DFT results

Formula & Space group & System & Method & Remark & Result & measured \\
\hline
MgCdZn2Se4 & Pm & +1.6% biaxial strain in the (001) plane & DFT (PBE) & - & calculated minimum vertical band gap 1.019 eV & - \\
trigonal GST-147 & - & - & HSE06@PBE & doubtful: the step to a band edge, which was taken from another method's bands, may not hold here & calculated band gap 0.24 eV & GeSb4Te7 (amorphous): optical gap = 0.5 eV (film, optical transmission) \\
Pb2SeTe & P4mm & -0.5% uniaxial strain along [001] & DFT (r2SCAN) & - & average transverse strain 0.044 % & - \\
Pd3Ag3Sn2 & P4mm & at 10 GPa & DFT (PBE) & - & average volume per atom 16.7 Å^3/atom & - \\
Fe$_3$MnRb$_4$F$_{12}$ & Cmmm, orthorhombic & - & PBE+U & - & ΔH$_f$ -2.85 eV per atom & - \\
PbAs2S4 & Pnma & - & HSE06@PBE & - & calculated minimum vertical band gap 1.567 eV & - \\
InBiSb$_2$Te$_6$ & - & two-dimensional structure & DFT (PBEsol) & doubtful & IP 4.96 eV & - \\
lithium iron(III) pyrophosphate (LiFeP$_2$O$_7$) & P2$_1$, monoclinic & spins alternating (001) planes & hybrid DFT (HSE06) & - & calculated minimum vertical band gap 3.777 eV; highest spin moment of any atom 4.300 μB & LiFeP2O7 (P21): optical gap = 2.58 eV (single crystal, absorption edge in optical transmission), ordered moment = 4.6 μB (for Fe, at 1.5 K) \\
Mo$_2$W$_2$S$_5$Se$_3$ & P3m1, trigonal & +2.4% biaxial strain in the (0001) plane & r²SCAN+D3(BJ) & - & lowest zone-center optical phonon frequency (negative if imaginary) 17.40 cm^-1 & - \\
SnPtTe4 & - & sheet & DFT (PBE) & - & work function 4.67 eV & - \\
ScGe$_2$SbS$_5$ & - & two-dimensional structure, +1% biaxial strain in its plane & hybrid DFT (HSE06) & doubtful & conduction band minimum below the vacuum level 5.52 eV & - \\
AlIn$_3$N$_4$ & Pm, monoclinic & -1% uniaxial strain along [100] & GFN1-xTB (tight binding) & - & average volume per atom 16.0 Å^3/atom & - \\
Ge$_2$SSe & - & two-dimensional structure, -1.2% biaxial strain in its plane & PBE0@PBE & - & IP 4.54 eV & - \\
TiZrPbSnO$_6$ & Imm2, orthorhombic & - & DFT (r2SCAN) & doubtful: it includes the strain energy of another functional's geometry & ΔH$_f$ -2.63 eV per atom & - \\
Mn2STe & Pm & +1.5% uniaxial strain along [100] & DFT (PBE) & doubtful: the gap is so narrow that the bands may be inverted & electron effective mass m* 3.62 m0 & - \\
NaBiO2 & P21/m & - & DFT (PBE) & doubtful & average volume per atom 19.2 Å^3/atom & NaBiO2 (C2/c): volume = 15.60 Å³/atom (diffraction) \\
AlCrLa$_2$O$_6$ & R$\bar{3}$, rhombohedral & - & DFT (PBEsol) & doubtful: it includes the strain energy of another functional's geometry & ΔH$_f$ -3.09 eV per atom & - \\
B2 FeRh & Pm-3m & - & DFT (PBE) & - & a-axis lattice constant 3.009 angstrom; volumetric mass density 9.675 g/cm^3; average nearest-neighbour interatomic distance 2.606 angstrom & a = 2.983 Å (CsCl type) \\
V$_2$K$_6$O$_7$ & P2$_1$/c, monoclinic & - & PBE+U & - & a-axis lattice constant 6.659 angstrom; cell parameter along the b axis 9.209 angstrom; length of lattice vector c 11.44 angstrom; cell angle beta (conventional cell) 123.4 degrees & - \\
Ca2AgSn & Amm2 & +1.2% biaxial strain in the (100) plane & revPBE & - & strain energy 1.496 meV/atom; average in-plane stress (tensile positive) 0.737 GPa & - \\
ZrHfSrBaO$_6$ & Pmmm, orthorhombic & - & DFT (PBEsol) & - & calculated band gap 3.34 eV & - \\
Co2AgCu3 & Pm & - & DFT (PBEsol) & - & volumetric mass density 9.624 g/cm^3; average nearest-neighbour interatomic distance 2.499 angstrom; a-axis lattice constant 4.383 angstrom; cell parameter along the b axis 2.579 angstrom; length of lattice vector c 6.356 angstrom; cell angle beta (conventional cell) 91.22 degrees & - \\
B2 MgLa & - & - & DFT (PBE) & - & mean density of states in a window of roughly ±0.2 eV centred on E$_F$ 1.051 states/eV per atom; average v$_F$ 3.431 10⁵ m/s; G$_H$ 20.34 GPa; Young's modulus (Voigt–Reuss–Hill average) 51.01 GPa; C11 46.08 GPa; C12 28.85 GPa & - \\
HgCd$_5$Se$_6$ & P$\bar{3}$m1, trigonal & - & DFT (PBEsol) & - & average volume per atom 22.4 Å^3/atom & - \\
CdZn4S4Se & R3m & +0.75% biaxial strain in the (0001) plane & DFT (PBEsol) & - & strain along the (0001) plane normal -0.505 % & - \\
CdSnO$_2$ & P2$_1$/m, monoclinic & on the lattice of SnZnO2 & HSE06@PBE & - & calculated minimum vertical band gap 1.540 eV & - \\
CdZn2O3 & Cm & +1.5% uniaxial strain along [100] & PET-OMat-S (machine-learned potential) & - & average volume per atom 13.8 Å^3/atom & - \\
magnesium orthotitanate (Mg$_2$TiO$_4$) & P$\bar{3}$m1, trigonal & on the lattice of Mg2SiO4 & rigid-ion Morse (force field) & - & lowest zone-center optical phonon frequency (negative if imaginary) 38.24 cm^-1 & - \\
GaIn$_3$S$_6$ & R3, rhombohedral & +3% biaxial strain in the (0001) plane & DFT (r2SCAN) & - & average volume per atom 22.0 Å^3/atom & - \\
BiSb$_3$SeTe$_5$ & R3m, rhombohedral & - & PBE+D4 & doubtful: the gap is so narrow that the bands may be crossed or inverted & calculated minimum vertical band gap 0.083 eV & - \\
Sn$_2$InPd & P$\bar{3}$m1, trigonal & - & TPSS & - & mean density of states in a window of roughly ±0.2 eV centred on E$_F$ 0.404 states/eV per atom; average v$_F$ 7.399 10⁵ m/s & - \\
Sn$_2$Cs$_2$Cl$_3$Br$_3$ & Pmm2, orthorhombic & - & DFT (PBEsol) & - & hole effective mass (harmonic mean over directions) 0.045 m0 & - \\